Simulation summary

crystal; space group; case; theory; work function Φ [eV]; experiment
L11 PtAg; -; (11-20) surface, 6.9 Å thick; PBE; 4.27; -
1T-tantalum disulfide; -; freestanding sheet, 2-layer; revPBE; 5.04; TaS2 (P-3m1): work function 5.2 eV
K2Au3; -; film with its surfaces parallel to the (100) planes, approximately 7 Å thick, with Ag on the outermost Au sites; PBEsol; 2.96; -
TiGeSi; P2/c, monoclinic; (001) surface, 6.5 Å thick; PBEsol; 4.08; -